Simulation summary

PET-OMAD-S (machine-learned potential) predicts that BaAl₂Si₂ (Pnma) has an average volume per atom of 22.8 A^3/atom. Measurements on it find a volume of 23.12 Å³/atom (10 K, diffraction).
HSE06@PBE gives Cs₂Pb₂Br₅Cl (I4/mmm) a computed bandgap energy of 2.05 eV.
PW91 gives L10 NiCu a Fermi-surface average of vF of 2.891 10⁵ m/s.
SevenNet-l3i5 (machine-learned potential) gives the (11-20) surface of AgAl (P-6m2) (4.4 Å film) a γ_surf of 1.06 J m-2.
DFT-PBEsol gives the TiCrH (010) surface (Amm2) (6.4 Å thick) (remark: doubtful) a work function of 3.79 eV.
HSE06@PBE predicts that the antifluorite magnesium germanide (111) surface (Fm3̄m) (3.7 Å thick) has a computed smallest valence-to-conduction band gap at the same k-point of 1.216 eV. When bulk Mg2Ge (Fm-3m) is measured, the smallest direct gap is 1.64 eV.
DFT-PBEsol gives a P dopant on a Se site in a sheet of ordered AlTe₀.₅Se₀.₅ (1 of 9 replaced) a unit-cell parameter a of 3.903 Å, a vertical distance between the top and bottom atoms of 5.062 Å, a mean distance between the dopant and its 3 nearest neighbours of 2.365 Å and a ΔA_atom/A_atom of 0.370 %.
DFT-PBEsol gives ScMo2Ga4 (I4/mmm) a computed bandgap energy of 0.00 eV.